DFT results

1. WGa12 [Im-3, No. 204]: SevenNet-l3i5 (machine-learned potential) (remark: without LO-TO splitting) highest zone-center phonon 155 cm⁻¹
2. ordered Hf0.5Zr0.5CoAuZn [P-4m2, No. 115]: SevenNet-l3i5 (machine-learned potential) (remark: without LO-TO splitting) highest zone-center phonon 163 cm⁻¹
3. C18H16N2O4 [P-1]: rVV10 (remark: without LO-TO splitting) highest zone-center phonon 3122 cm⁻¹
4. Hf2SnO [Cc, No. 9]: HSE06 hybrid DFT (remark: without LO-TO splitting) highest zone-center phonon 533 cm⁻¹
5. Ga4PAsSb2 [I-42m]: PET-OMat-S (machine-learned potential) (remark: without LO-TO splitting) highest zone-center phonon 309 cm⁻¹
6. Si [C2/m, No. 12], (010)-plane biaxial strain: +3.6%: HSE06 hybrid DFT (remark: without LO-TO splitting) highest zone-center phonon 514 cm⁻¹; vs experiment: unstrained Si (diamond cubic, Fd-3m): highest zone-centre phonon 520 cm⁻¹ (single crystal, micro-Raman)
7. MnRh2S4 [Fd-3m, No. 227]: PET-OMat-S (machine-learned potential) (remark: without LO-TO splitting) highest zone-center phonon 367 cm⁻¹
8. TaNb2Mo3 [P2/m]: PET-MAD-S 1.6 (machine-learned potential) (remark: without LO-TO splitting) highest zone-center phonon 198 cm⁻¹
9. Pd6InGe [Fmmm, No. 69]: SevenNet-0 (machine-learned potential) (remark: without LO-TO splitting) highest zone-center phonon 169 cm⁻¹
10. ordered GaP0.4As0.2Sb0.4 [Imm2, No. 44]: DFT (PBEsol) (remark: without LO-TO splitting) highest zone-center phonon 340 cm⁻¹
11. La9Rh2Sn3 [P-3m1, No. 164]: PET-OMat-S (machine-learned potential) (remark: without LO-TO splitting) highest zone-center phonon 180 cm⁻¹
12. Ni2CuAl [P2/m, No. 10]: EAM (force field) (remark: doubtful: it relaxed to a cell whose proportions differ from the given one's by over 8%; without LO-TO splitting) highest zone-center phonon 347 cm⁻¹
13. NaSr2Ca2B3N6 [Fmmm, No. 69]: DFT (PBEsol) (remark: without LO-TO splitting) highest zone-center phonon 1723 cm⁻¹
14. Y5CoPd4 [P4/mmm, No. 123]: PET-OMat-S (machine-learned potential) (remark: without LO-TO splitting) highest zone-center phonon 187 cm⁻¹
15. C12H9NOS2 [P2_1/c, No. 14], 2 GPa: rVV10 (remark: doubtful: the cell isn't fully relaxed; without LO-TO splitting) highest zone-center phonon 3223 cm⁻¹
16. AgZnTe2 [I-42d]: PET-OMat-S (machine-learned potential) (remark: without LO-TO splitting) highest zone-center phonon 165 cm⁻¹
17. Zn3PdGa2Al3 [P-62m, No. 189]: HSE06 hybrid DFT (remark: without LO-TO splitting) highest zone-center phonon 271 cm⁻¹
18. ordered BiOCl0.5Br0.5, atomically thin sheet: DFT-LDA (remark: without LO-TO splitting) highest zone-center phonon 546 cm⁻¹
19. Ti2CrAg [P4/mmm, No. 123]: MACE-MPA-0 (machine-learned potential) (remark: doubtful: it relaxed to a cell whose proportions differ from the given one's by over 8%; without LO-TO splitting) highest zone-center phonon 234 cm⁻¹
20. YInTi2O7 [Imma, No. 74]: HSE06 hybrid DFT (remark: without LO-TO splitting) highest zone-center phonon 821 cm⁻¹
21. TaW3Ni2 [Cmmm, No. 65]: DFT (PBEsol) (remark: without LO-TO splitting) highest zone-center phonon 245 cm⁻¹
22. Fe7Pt3PdNi3 [P4mm, No. 99]: DFT (PBEsol) (remark: without LO-TO splitting) highest zone-center phonon 286 cm⁻¹
23. CoNi2Sn3 [P-3m1, No. 164]: PET-OMat-S (machine-learned potential) (remark: without LO-TO splitting) highest zone-center phonon 176 cm⁻¹
24. HgZn5S4Te2 [R3]: Stillinger-Weber (force field) (remark: without LO-TO splitting) highest zone-center phonon 432 cm⁻¹